When Ga2Al3P4As [Cm] is calculated with PBE, the calculated band gap is 1.54 eV.

We ran PBE on ordered Co₂Hf₀.₅Zr₀.₅Si₂ [Cmmm] and found that its calculated band gap is 0.00 eV.

When the (100) surface plane of ordered Ta₀.₅Nb₀.₅P [Imm2] (6.6 Å film) is calculated with HSE06, the calculated band gap is 0.00 eV.

When the (110) surface of ScAlN2 [P4/mmm] (4.3 Å film) is calculated with HSEsol, the calculated band gap is 2.11 eV.

We ran WC on the (11-20) surface plane of B₂NP [P3m1] (8.7 Å film) and found that its calculated band gap is 0.80 eV.

We ran WC on sodium indate [R-3m] and found that its calculated band gap is 1.80 eV. Experimentally, NaInO2 (R-3m) has a band gap of 3.9 eV (powder).

We ran HSE06@PBE on Mg3ZnSe3S [Amm2] and found that its calculated band gap is 2.20 eV.

When the (110) surface plane of rock-salt rubidium hydride [Fm-3m] (16.8 Å film) is calculated with PBE+D4, the calculated band gap is 2.36 eV. Experimentally, bulk RbH (Fm-3m) has an optical gap of 4.91 eV (at an unstated temperature, by optical transmission).

We ran HSE06@PBE on CaF₂HfO₂ [R3m] and found that its calculated band gap is 6.39 eV.

We ran PBE on a (110) film of NiFe (about 10 Å thick, with Al for the outermost Fe) and found that its calculated band gap is 0.00 eV.

We ran rSCAN on a nanosheet of platinum disulfide [P-3m1] (2 layers) and found that its calculated band gap is 0.90 eV. As measured, PtS2 (1T layered, P-3m1) has a band gap of 1.03 eV (few layers, film, 3.8 nm, 77 K, STS).

We ran HSE06 on a nanosheet of ordered BiTa₀.₅Nb₀.₅Se₄ and found that its calculated band gap is 0.00 eV.

We ran PBEsol on the (110) surface plane of CuNiO₄ [Imma] (7.9 Å film) and found that its calculated band gap is 0.00 eV.

We ran GLLB-SC on ordered Mg₀.₅Cd₀.₂₅Zn₀.₂₅O [P4mm] and found that its calculated band gap is 1.63 eV.

When the (100) surface plane of NbO₄Ti [Cmmm] (13.2 Å film) is calculated with vdW-DF-cx, the calculated band gap is 0.00 eV.

We ran r2SCAN+D3(BJ) on the (001) surface plane of diamond-cubic germanium [Fd-3m] (12.8 Å film, hydrogen-capped) and found that its calculated band gap is 1.27 eV.

We ran LDA (VWN) on a nanosheet of TaTe₄V [P2/m] (1 layer) and found that its calculated band gap is 0.00 eV.

We ran r2SCAN on the (10-10) surface plane of As₂S₆TiTl₂ [P-3] (17.2 Å film) and found that its calculated band gap is 1.30 eV.

When ordered BiSbS₁.₅Te₀.₅Se [Pm] is calculated with r2SCAN+D3(BJ), the calculated band gap is 0.55 eV.

When a slab model of the (110) surface of strontium sulfide (about 8 Å thick, with Ba for the outermost Sr) is calculated with HSE06@PBE, the calculated band gap is 2.98 eV.

We ran LDA on a nanosheet of HfS₂Se₂Sn [P2/m] (1 layer) and found that its calculated band gap is 0.00 eV.

When ordered Hf₁.₅Zr₁.₅SiO₈ [F222] is calculated with HSE06@PBE, the calculated band gap is 5.88 eV.

We ran PBEsol on NaPO2 [Imm2] (remark: doubtful) and found that its calculated band gap is 1.92 eV.

We ran HSE06 on AlN₂Y [R-3m] and found that its calculated band gap is 1.78 eV.